First-principles data

Q: What does DFT-PBEsol give for Ga3O6Sc (R3)?
A: The E_form is -2.3 eV per atom.

Q: What does DFT-HSE06 give for Y2O3 (yttrium sesquioxide) (P-4m2)?
A: The computed minimum vertical band gap is 3.076 eV.
Experimentally, Y2O3 (Ia-3) has a band gap of 5.6 eV (approximate).

Task: estimate the DFT-PBE result for TaVS5 (Pm) (on the lattice of TaNbS5).
Answer: total magnetic moment per atom 0.1 μB per atom

Task: estimate the SevenNet-0 (machine-learned potential) result for SnGeSi10 (Cm) (+1.2% biaxial strain in the (001) plane).
Answer: mean atomic volume 22 Å3/atom

Task: estimate the DFT-HSE06 result for LaAlO3 (lanthanum aluminium oxide) (P3m1) (lattice fixed to that of LaScO3).
Answer: computed minimum vertical band gap 3.363 eV
In the lab, unstrained LaAlO3 (perovskite, R-3c) shows a band gap of 5.6 eV.

Task: estimate the DFT-PBEsol result for GeSiTi (Fdd2) (+1.6% biaxial strain parallel to (001), zero out-of-plane strain).
Answer: mean density of states in a window of roughly ±0.2 eV centred on EF 0.377 states/eV per atom, ΔE vs. the undeformed cell 8.541 meV atom⁻¹ and avg. in-plane stress (+ = tension) 6.184 GPa

Q: What does DFT-PBEsol give for C2HfNTi2 (P-3m1)?
A: The length of lattice vector a is 3.096 Å, the c is 7.577 Å, the ρ is 8.242 g/cm^3 and the mean nearest-neighbour distance is 2.166 Å.

Q: What does RPBE give for Ni7PtSi8 (Cm) (at 7.5 gigapascals)?
A: The mean density of states in a window of roughly ±0.4 eV centred on EF is 0.283 states/eV per atom.

Q: What does LDA (VWN) give for Co2HfSc (Pm-3m) (remark: doubtful)?
A: The total magnetic moment per atom is 0.0 μB per atom.

Task: estimate the HSE06@PBE result for a sheet of WMoSe4 (+1.6% biaxial strain in its plane).
Answer: VBM depth below vacuum 5.4 eV

Q: What does DFT-r2SCAN give for H2Mg2O5Si (Imm2) (+2% (001) biaxial strain)?
A: The longest center-to-vertex distance in the Si coordination polyhedron is 1.652 Å and the out-of-plane strain normal to (001) is -1.969 %.

Task: estimate the rev-vdW-DF2 result for AsB3N2 (P-6m2) (remark: without LO-TO splitting).
Answer: maximum zone-center phonon frequency (no LO-TO splitting) 1400 cm^-1

Q: What does TPSS give for cubic strontium tin oxide (under uniaxial strain of +2% in the [111] direction, other dimensions fixed)?
A: The electron effective mass m* is 0.18 m₀.

Task: estimate the DFT-PBE result for antiperovskite Mn3NPd (without spin polarization).
Answer: mean atomic volume 11 Å3/atom
As measured, Mn3NPd (Pm-3m) has a volume of 12.60 Å³/atom (diffraction).

Task: estimate the DFT (LDA) result for Mo2SSe3 (P3m1) (+3.6% [0001] uniaxial strain).
Answer: hole effective mass (harmonic mean over directions) 1.428 m₀

Q: What does GLLB-SC give for Ge4SSeTe2 (Pm)?
A: The electron effective mass m* is 0.32 m₀.

Q: What does DFT-PBE give for MgMnF4 (Cmmm)?
A: The isotropic shear modulus μ (Hill approximation) is 34.93 GPa, the aggregate Young's modulus Y (VRH) is 92.76 GPa, the largest single-site spin moment (m_max) is 4.479 μ_B, the Poisson's ratio (Voigt–Reuss–Hill average) is 0.328, the polycrystalline longitudinal elastic wave velocity vl is 6.312 km/s and the polycrystalline transverse sound velocity is 3.196 km/s.

Q: What does DFT-PBE give for AlAs2Ga (P2/m) (remark: doubtful: it includes the strain energy of another functional's geometry)?
A: The E_form is -0.2 eV per atom.

Task: estimate the DFT-PBEsol result for CGe5Si3Sn3 (P3m1).
Answer: mean density of states in a window of roughly ±0.4 eV centred on EF 0.125 states/eV per atom

Q: What does DFT-PBEsol give for CaCuO4Sn (I4mm)?
A: The E_form is -1.6 eV per atom.

Q: What does DFT-PBEsol give for C4Mo3W (Imm2) (applied [001]–[010] shear of +4.5%)?
A: The mean density of states in a window of roughly ±0.2 eV centred on EF is 0.200 states/eV per atom, the ΔE vs. the undeformed cell is 18.32 meV atom⁻¹ and the shear stress is 12.73 GPa.

Task: estimate the DFT (LDA) result for InLiO (P4/mmm) (-1.6% (110) biaxial strain).
Answer: out-of-plane strain normal to (110) 1.831 %

Q: What does DFT-r2SCAN give for CaHfO6SrTi (F-43m)?
A: The computed minimum vertical band gap is 2.926 eV.

Q: What does DFT-PBEsol give for Cl6CsGeNa (F-43m) (+1.6% (110) biaxial strain)?
A: The ρ is 2.728 g/cm^3, the mean nearest-neighbour distance is 2.501 Å, the shortest center-to-vertex distance in the Cs coordination polyhedron is 3.563 Å, the longest center-to-vertex distance in the Cs coordination polyhedron is 3.666 Å and the out-of-plane strain normal to (110) is -1.349 %.

Q: What does PET-OMAD-S (machine-learned potential) give for Mg3N6Si2Sn (P31m) (+2% biaxial strain parallel to (11-20), zero out-of-plane strain)?
A: The ΔE vs. the undeformed cell is 9.484 meV atom⁻¹ and the avg. in-plane stress (+ = tension) is 6.183 GPa.

Q: What does DFT-r2SCAN give for Pb2Rh3Se2 (R-3m)?
A: The length of lattice vector a is 5.774 Å, the c is 14.62 Å, the ρ is 10.39 g/cm^3 and the mean nearest-neighbour distance is 2.568 Å.
In experiments on it, a = 5.724 Å (X-ray diffraction) and the density is 10.63 g/cm³ (directly measured, not X-ray).

Q: What does SCAN give for Ge2NiPt (Pmc21) (+2.4% (001) biaxial strain)?
A: The mean density of states in a window of roughly ±0.2 eV centred on EF is 0.316 states/eV per atom.

Q: What does DFT-PBE give for Cl6CsPSn2 (P4/mmm)?
A: The E_form is -0.7 eV per atom.

Task: estimate the DFT-r2SCAN result for NiZrP2 (P4/nmm).
Answer: elastic stiffness constant C33 259.4 GPa, elastic stiffness constant C44 82.35 GPa, Poisson's ratio (Voigt–Reuss–Hill average) 0.279, polycrystalline longitudinal elastic wave velocity vl 6.708 km/s, polycrystalline transverse sound velocity 3.714 km/s and Debye temperature ΘD from the average sound velocity 505.5 K

Q: What does TPSS give for AlNaPt3 (P6/mmm) (under uniaxial strain of +2% in the [0001] direction, other dimensions fixed) (remark: doubtful)?
A: The mean density of states in a window of roughly ±0.2 eV centred on EF is 0.338 states/eV per atom.

Q: What does DFT-HSE06 give for Ga2SeTe (P-6m2)?
A: The computed minimum vertical band gap is 0.887 eV.
In the lab, GaTe0.5Se0.5 (alloy, monoclinic, C2/m) shows a band gap of 1.8 eV (nanostructure, photoluminescence).

Q: What does WC give for Ni3Zn3GaSb (Amm2)?
A: The mean density of states in a window of roughly ±0.2 eV centred on EF is 0.417 states/eV per atom.